First-principles data

crystal  symmetry  system  method  remark  result  measured
BaCu4P2  Cmmm  -  MS-PBEl  -  E_form -0.41 eV/atom  -
CsBrF6  R-3m  +0.75% biaxial strain in the (11-20) plane  HISS+SOC  -  V/N 20.2 Å3/atom  unstrained CsBrF6 (R-3): volume 17.48 Å³/atom (diffraction)
Rb2AgBr3Cl  Amm2  -  r2SCAN+rVV10  -  calculated electronic band gap 0.00 eV  -
Mn4HgSTe4  R3m  -  DFT (PBEsol)  not the ground state  magnetization M 1.94 μ_B/atom  -
Sc3TiIn4  I4/mmm  -  r2SCAN meta-GGA  -  mass density 6.192 g/cm3; mean nearest-neighbor separation 3.119 Å; unit-cell parameter a 6.259 Å; unit-cell parameter c 8.791 Å; ⟨d_NN⟩ (Ti site, 12-fold coordination) 3.122 Å  -
CdBeSSe  Pmn21  -  DFT (PBEsol)  without LO-TO splitting  highest-frequency Γ mode without LO–TO splitting 571 cm⁻¹  -
Mg5Se2Te3  I-4m2  -  PBEsol+D3(BJ)  -  m_e* 0.18 m0  -
TlInCl3  R3  -  SevenNet-0 (machine-learned potential)  -  K_0 20 GPa  -